Computed values

According to GGA-PBEsol, Zr3CN (R-3) has a volume of 14.6 Å³/atom.
At the r²SCAN level, Ag₅AuSn₂ intermetallic (Pmm2) shows a volume of 18.8 Å³/atom.
At the PET-OMat-S (machine-learned potential) level, barium zirconium titanium oxide (Ba₂ZrTiO₆) (Amm2) (-3% biaxial strain in the (001) plane) shows a volume of 13.9 Å³/atom.
According to r²SCAN+D3(BJ), hafnium bromide (HfBr₄) (P4̄3m) (remark: doubtful) has a volume of 37.2 Å³/atom.
According to GFN1-xTB (tight binding), Al₅BP₆ (Cm) has a volume of 19.9 Å³/atom.
According to GGA-PBEsol, In4PAs2Sb (P3m1) (P3m1 order with 20% unlike pairs) has a volume of 29.0 Å³/atom.
At the LDA level, yttrium scandium aluminum nitride (YScAlN₃) (Imm2) (+2.4% uniaxial strain along [001]) shows a volume of 11.4 Å³/atom.
At the GGA-PBE level, potassium lanthanum hafnium oxide (KLaHf₂O₆) (Amm2) (started as Amm2) shows a volume of 14.1 Å³/atom.
At the SevenNet-l3i5 (machine-learned potential) level, HCrO2 (Pm) (+1.2% uniaxial strain along [001]) shows a volume of 9.1 Å³/atom. Experiment gives unstrained HCrO2 (Pmn21) a volume of 7.82 Å³/atom (diffraction).
At the rSCAN level, GeSi₂ (P3̄m1) (-1.2% uniaxial strain along [1-100]) shows a volume of 20.8 Å³/atom.
According to SevenNet-0 (machine-learned potential), zirconium niobium nitride (ZrNbN₂) (Pmmn) has a volume of 11.6 Å³/atom.
According to vdW-DF, hafnium tantalum carbide (HfTaC₂) (P4̄m2) (-2% biaxial strain in the (100) plane) has a volume of 15.0 Å³/atom.
According to PET-OMat-S (machine-learned potential), tungsten cobalt silicide (WCoSi) (Pnma) has a volume of 12.6 Å³/atom.
At the AM05 level, rock-salt LaP shows a volume of 26.8 Å³/atom. Experiment gives it a volume of 27.18 Å³/atom (diffraction).
At the PET-OMat-S (machine-learned potential) level, nickel silicide (NiSi) (Pmmn) shows a volume of 11.6 Å³/atom. Measurements on NiSi (Pnma) find a volume of 12.09 Å³/atom (diffraction).
According to GGA-PBE, C₂Ge₄Si₅Sn (Cm) has a volume of 18.7 Å³/atom.
At the GGA-PBE level, As₂CoNiSi₂ (R3m) shows a volume of 14.9 Å³/atom.
According to GGA-PBEsol, CuLaOTe (P4/nmm) has a volume of 19.6 Å³/atom.
According to GGA-PBE, lead zinc sulfide (PbZn₃S₄) (R3m) has a volume of 23.3 Å³/atom.
According to r²SCAN, Ge₂Si₂TiZr (C2) has a volume of 16.2 Å³/atom.
At the GGA-PBE level, CdZn2O3 (Cm) (+1.5% uniaxial strain along [100]) shows a volume of 13.8 Å³/atom.
According to GGA-PBEsol, TaNbRu₂ intermetallic (Pmmm) has a volume of 15.6 Å³/atom.
According to GGA-PBEsol, Ni4TiGeO8 (F-43m) (+2.25% biaxial strain in the (111) plane) has a volume of 10.2 Å³/atom.
According to revTPSS, In3GaS6 (R3) (+1.5% biaxial strain in the (0001) plane) has a volume of 21.7 Å³/atom.
At the PET-MAD-S 1.6+D3(BJ) (machine-learned potential) level, B1 GaN (+1.6% uniaxial strain along [111]) shows a volume of 9.4 Å³/atom. In experiments on unstrained GaN (P63mc), the volume is 11.52 Å³/atom (diffraction).
According to rev-vdW-DF2, C₃Pb₂Si₃Sn₂ (R3m) has a volume of 18.8 Å³/atom.
According to PET-MAD-S 1.6 (machine-learned potential), beta-Li3PO4 (Pmn21) (+0.75% biaxial strain in the (100) plane) has a volume of 9.7 Å³/atom. Measurements on unstrained Li3PO4 (Pmn21) find a volume of 9.72 Å³/atom (diffraction).
At the PW91 level, antifluorite Na₂Te (+1.6% uniaxial strain along [111]) shows a volume of 33.1 Å³/atom. Measurements on unstrained Na2Te (Fm-3m) find a volume of 32.42 Å³/atom (diffraction).
According to GGA-PBEsol, LaCu2Si2 (I4/mmm) has a volume of 16.6 Å³/atom.
At the GGA-PBEsol level, Cd2PbGeO6 (R3) shows a volume of 12.1 Å³/atom.
According to LDA, AsGa₃P₂ (P3m1) has a volume of 20.4 Å³/atom.
According to SCAN, lithium gallium telluride (LiGaTe₂) (R3̄m) has a volume of 24.6 Å³/atom.